We ran HSE06 on pyrite-type platinum diarsenide and found that its lattice constant a is 5.976 Å. As measured, PtAs2 (Pa-3) has a = 5.967 Å (pyrite type, X-ray diffraction).
When Bi3(TeO6)(BO3) (P63) is calculated with BEEF-vdW, the lattice constant a is 8.994 Å and the lattice constant c is 5.904 Å. Experiment gives Bi3(TeO6)(BO3) (P63) a = 8.751, c = 5.898 Å (293 K, diffraction).
When rhombohedral potassium iodate is calculated with revPBE+D3, the lattice constant a is 6.265 Å and the lattice constant c is 8.001 Å.
We ran vdW-DF-cx on Rb (Im-3m) and found that its lattice constant a is 5.624 Å. When it is measured, a = 5.619 Å (90 K, diffraction).
When wurtzite magnesium telluride is calculated with r2SCAN, the lattice constant a is 4.582 Å and the lattice constant c is 7.431 Å. In experiments on it, a = 4.54, c = 7.395 Å.
When Ba2InSbSe5 (Cmc21, #36) is calculated with PBE0, the lattice constant a is 4.302 Å, the lattice constant b is 19.213 Å and the lattice constant c is 13.254 Å. Experiment gives it a = 4.305, b = 18.968, c = 13.034 Å (153 K, X-ray diffraction, on the paper's own axes).
When SrIn2As2 (P63/mmc, #194) is calculated with revTPSS, the lattice constant a is 4.247 Å and the lattice constant c is 18.130 Å. As measured, it has a = 4.215, c = 18.067 Å (hexagonal).
When scheelite-type calcium molybdenum oxide (I41/a, #88) is calculated with r2SCAN+D3, the lattice constant a is 5.204 Å and the lattice constant c is 11.318 Å. When CaMoO4 (I41/a) is measured, a = 5.225, c = 11.432 Å (powellite, synthetic, annealed at 1000 C).
We ran HSEsol on BaSn5 (P6/mmm, #191) and found that its lattice constant a is 5.282 Å and its lattice constant c is 7.127 Å. Experimentally, it has a = 5.368, c = 7.097 Å (hexagonal, AlB2-derived variant, 300 K, powder x-ray diffraction with Si internal standard).
We ran PBE0 on TlSe-type thallium monosulfide and found that its lattice constant a is 7.934 Å and its lattice constant c is 6.889 Å. As measured, it has a = 7.77, c = 6.79 Å (TlSe type, normal conditions).
We ran PBE+D3 on tetragonal CsPb2Br5 (I4/mcm, #140) and found that its lattice constant a is 8.476 Å and its lattice constant c is 15.157 Å. Experiment gives CsPb2Br5 (I4/mcm) a = 8.476, c = 15.197 Å (powder XRD).
We ran BLYP on perovskite terbium scandate and found that its lattice constant a is 5.801 Å, its lattice constant b is 8.084 Å and its lattice constant c is 5.520 Å. In experiments on it, a = 5.454, b = 5.723, c = 7.915 Å (orthorhombic perovskite, single crystal, Pbnm setting, on the paper's own axes).
We ran vdW-DF-cx on TiNiSb (F-43m) and found that its lattice constant a is 5.886 Å. Experiment gives it a = 5.878 Å (diffraction).
We ran HSE06+D3 on K3Ta2AsSe11 (Cc, #9) and found that its lattice constant a is 14.626 Å, its lattice constant b is 12.567 Å, its lattice constant c is 9.745 Å and its cell angle β is 100.70 degrees.
We ran rev-vdW-DF2 on YNiAl (P-62m, #189) and found that its lattice constant a is 6.923 Å and its lattice constant c is 3.897 Å. Measurements on YNiAl (P-62m) find a = 7.045, c = 3.845 Å (hexagonal ZrNiAl type, 300 K, powder XRD).
We ran r2SCAN on InSb2Se4Br (C2/m, #12) and found that its lattice constant a is 21.316 Å, its lattice constant c is 12.337 Å and its cell angle β is 119.43 degrees. In the lab, InSb2Se4Br (C2/m) shows a = 20.772, b = 4.002, c = 11.939 Å (293 K, X-ray diffraction, on the paper's own axes).
When kosmochlor (NaCrSi2O6) is calculated with AM05, the lattice constant a is 9.631 Å, the lattice constant b is 8.730 Å, the lattice constant c is 5.295 Å and the cell angle β is 107.70 degrees. In the lab, NaCrSi2O6 (C2/c) shows a = 9.567, b = 8.695, c = 5.263 Å (10 K, neutron powder diffraction, on the paper's own axes).
We ran revPBE+D3 on gamma-trisilicon tetranitride and found that its lattice constant a is 7.710 Å. As measured, it has a = 7.738 Å (cubic spinel (gamma), powder, quoted from earlier experiment).
When RbY(TeO3)2 (Pnma, #62) is calculated with PBE0, the lattice constant a is 13.937 Å, the lattice constant b is 6.026 Å and the lattice constant c is 8.996 Å. Measurements on it find a = 13.728, b = 6.041, c = 8.632 Å (298 K, diffraction, on the paper's own axes).
We ran HSE06 on HfMo2 (Fd-3m, #227) and found that its lattice constant a is 7.506 Å. When it is measured, a = 7.562 Å (MgCu2 type).
When tetragonal iron hemiboride (I4/mcm, #140) is calculated with r2SCAN0, the lattice constant a is 5.266 Å and the lattice constant c is 4.185 Å. When it is measured, a = 5.109, c = 4.25 Å (CuAl2 type).
When MoF5 (molybdenum(V) fluoride) (C2/m, #12) is calculated with HSEsol (remark: it relaxed far from the starting structure), the lattice constant a is 10.135 Å, the lattice constant b is 14.460 Å, the lattice constant c is 6.030 Å and the cell angle β is 88.79 degrees. Experimentally, it has a = 9.65, b = 14.245, c = 5.31 Å (293 K, powder XRD, on the paper's own axes).
We ran BEEF-vdW on Lu5Ge3 (P63/mcm, #193) and found that its lattice constant a is 8.316 Å and its lattice constant c is 6.230 Å. In experiments on it, a = 8.24, c = 6.17 Å (hexagonal).
When RhAs3 (rhodium triarsenide) (Im-3, #204) is calculated with PBEsol, the lattice constant a is 8.455 Å. Experimentally, RhAs3 (Im-3) has a = 8.445 Å (skutterudite).